First-principles data

1. wurtzite GaN: HSE06 with spin-orbit coupling spin splitting at the conduction edge in HSE06 0.000 meV, band gap with spin-orbit coupling in HSE06 3.24 eV, spin splitting at the valence edge in HSE06 0.000 meV, linear coefficient of the valence edge's spin splitting in HSE06 0.00 eV Å, linear coefficient of the conduction edge's spin splitting in HSE06 0.01 eV Å, excess of the least direct gap over the band gap with spin-orbit coupling in HSE06 0.00 eV; vs experiment: band gap 3.51 eV (wurtzite, 2 K)
2. monoclinic Ga₃AsTeSe₂ (Cm): HSE06 with spin-orbit coupling spin splitting at the conduction edge in HSE06 6 meV, linear coefficient of the conduction edge's spin splitting in HSE06 0.471 eV Å, share of Rashba's pattern in the conduction edge's spins in HSE06 99 %, share of the conduction edge's spins on one axis in HSE06 58 %, overall share of the conduction edge's spins on one axis in HSE06 58 %, valley splitting of the valence edge in HSE06 0.000 meV